First-principles data

HSE06 run on MgAl2O4 [No. 141], As_Mg center, 1 out of 4 finished: computed widest gap near the Fermi level = 1.887 eV, computed gap between filled and empty levels = 1.887 eV, net spin moment of the cell = 1 μB, largest spin moment on one atom = 0.423 μB
HSE12s run on CuAlTe2 [No. 122], Hf_Cu center, 1 out of 10 (remark: doubtful) finished: computed widest gap near the Fermi level = 1.101 eV [observed: undoped CuAlTe2 (chalcopyrite, I-42d): band gap 2.06 eV (300 K)]
HSE06 run on SrPt4P6 [No. 15], Y_Sr center, 1 out of 4 finished: computed widest gap near the Fermi level = 0.599 eV, computed gap between filled and empty levels = 0.000 eV
B3PW91 run on ordered Mg0.5Zn0.5TlF3 [No. 225] finished: computed widest gap near the Fermi level = 5.544 eV, computed gap between filled and empty levels = 5.544 eV
HSE06 run on Tl4ZrTe4 [C2/m], Sb substituting for Te (next to 4 Tl and 2 Zr), 1 in 12 finished: computed widest gap near the Fermi level = 0.438 eV, computed gap between filled and empty levels = 0.000 eV
HSE06 run on Pb3O4 [No. 55] finished: computed widest gap near the Fermi level = 1.774 eV, computed gap between filled and empty levels = 1.774 eV [observed: Pb3O4 (red lead, P42/mbc): band gap 2.25 eV]
EV93 run on CdZn5S6 [No. 146], Te_S center (site 4 of 4), 1 out of 12 finished: computed widest gap near the Fermi level = 2.348 eV, computed gap between filled and empty levels = 2.348 eV
mTASK run on ZrSnS2Se2 [P-3m1], Hf substituting for Sn, 1 in 4 finished: computed widest gap near the Fermi level = 0.500 eV, computed gap between filled and empty levels = 0.500 eV
HSE06 run on ZrVO4F [No. 12], Hf_V center, 1 out of 4 finished: computed widest gap near the Fermi level = 2.499 eV, computed gap between filled and empty levels = 2.499 eV, net spin moment of the cell = 1 μB, largest spin moment on one atom = 0.459 μB
HSE06 run on double perovskite Ba2InTaO6, Ca_Ba center, doped with 25% calcium finished: computed widest gap near the Fermi level = 5.821 eV, computed gap between filled and empty levels = 5.821 eV
PBEsol run on trirutile NiTa2O6, Sb_Ta center, 1 out of 8 finished: computed widest gap near the Fermi level = 0.803 eV, computed gap between filled and empty levels = 0.803 eV
HSE06 run on Ag2GeS3 [No. 8] finished: computed widest gap near the Fermi level = 1.703 eV, computed gap between filled and empty levels = 1.703 eV [observed: Ag2GeS3 (Cmc21): band gap 2.04 eV (powder, UV-vis diffuse reflectance)]
HSE06 run on NaLi2LaP2 [No. 164], Hg_Li center, 1 out of 18 finished: computed widest gap near the Fermi level = 1.145 eV, computed gap between filled and empty levels = 0.000 eV
r2SCAN run on CdHgZn3Te5 [P1], neutral Te interstitial, 30-atom cell finished: computed widest gap near the Fermi level = 0.762 eV, computed gap between filled and empty levels = 0.762 eV
DSH run on Ba2ZnO3 [No. 15] finished: computed widest gap near the Fermi level = 5.731 eV, computed gap between filled and empty levels = 5.731 eV
r²SCAN+D3(BJ)-ATM run on K2Na3AuO4 [C2/m], neutral K interstitial, 30-atom cell finished: computed widest gap near the Fermi level = 1.520 eV, computed gap between filled and empty levels = 0.531 eV
PBEsol0 run on ordered InTe0.5Se0.5 [No. 156] finished: computed widest gap near the Fermi level = 1.364 eV, computed gap between filled and empty levels = 1.364 eV
HSE06 run on Cs2PtCl2Br2 [No. 25], Se_Br center, 1 out of 8 finished: computed widest gap near the Fermi level = 1.347 eV, computed gap between filled and empty levels = 1.347 eV, net spin moment of the cell = 1 μB, largest spin moment on one atom = 0.408 μB
PBEsol run on Cd3Hg2ZnS6 [No. 156], neutral V_Cd center (site 2 of 3), simulation box of 48 atoms finished: computed widest gap near the Fermi level = 0.486 eV, computed gap between filled and empty levels = 0.000 eV
HSE06 run on KNa2AcI6 [No. 146] finished: computed widest gap near the Fermi level = 4.982 eV, computed gap between filled and empty levels = 4.982 eV
HSE06 run on FePSe [No. 14] finished: computed widest gap near the Fermi level = 0.951 eV, computed gap between filled and empty levels = 0.951 eV
HSE06 run on monoclinic Ga2O3, Fe_Ga center (6-fold site), 1 out of 16 finished: computed widest gap near the Fermi level = 4.099 eV, computed gap between filled and empty levels = 4.099 eV, net spin moment of the cell = 5 μB, largest spin moment on one atom = 4.165 μB [observed: undoped Ga2O3 (C2/m): band gap 4.8 eV]
HISS run on ordered RuAs1.5P0.5 [No. 6], Re_Ru center (next to 5 As and 1 P), 1 out of 8 (remark: doubtful) finished: computed widest gap near the Fermi level = 0.608 eV
r²SCAN+D3(BJ) run on ordered Hf0.25Zr0.75S1.75Se0.25 [No. 156] finished: computed widest gap near the Fermi level = 0.785 eV, computed gap between filled and empty levels = 0.785 eV
PBEsol run on InB4PSb4 [No. 82], neutral V_Sb center, simulation box of 30 atoms finished: computed widest gap near the Fermi level = 0.264 eV, computed gap between filled and empty levels = 0.000 eV
HSE06 run on CsGaSe2 [No. 5], As_Se center (6-fold site), 1 out of 16 finished: computed widest gap near the Fermi level = 1.725 eV, computed gap between filled and empty levels = 1.551 eV, net spin moment of the cell = 1 μB, largest spin moment on one atom = 0.427 μB
SOGGA11-X run on ordered Cd0.5Hg0.5S0.5Se0.5 [No. 8], As_S center (site 1 of 4), 1 out of 8 finished: computed widest gap near the Fermi level = 1.105 eV, computed gap between filled and empty levels = 0.000 eV
HISS run on monoclinic wolframite ScNbO4, Ge_Nb center, 1 out of 8 finished: computed widest gap near the Fermi level = 4.176 eV, computed gap between filled and empty levels = 0.665 eV, net spin moment of the cell = 1 μB, largest spin moment on one atom = 0.422 μB [observed: undoped ScNbO4 (monoclinic wolframite-type, P2/c): band gap 4.8 eV (powder, UV-vis diffuse reflectance)]
LC-ωPBE run on Cs2Cd2OSe2 [No. 12], S_Se center, 1 out of 8 finished: computed widest gap near the Fermi level = 7.239 eV, computed gap between filled and empty levels = 7.239 eV
r²SCAN+D3(BJ)-ATM run on Fr4AuBr3 [No. 65], Cu_Au center, 1 out of 4 finished: computed widest gap near the Fermi level = 2.514 eV, computed gap between filled and empty levels = 2.514 eV
GFN1-xTB (tight binding) run on SnGe4Si7 [No. 8] finished: computed widest gap near the Fermi level = 0.267 eV, computed gap between filled and empty levels = 0.267 eV
HSE06 run on FeSi-type RuSi [No. 198], Zn_Si center, 1 out of 16 finished: computed widest gap near the Fermi level = 0.536 eV, computed gap between filled and empty levels = 0.000 eV [observed: undoped RuSi (P213): band gap 0.31 eV (activated resistivity)]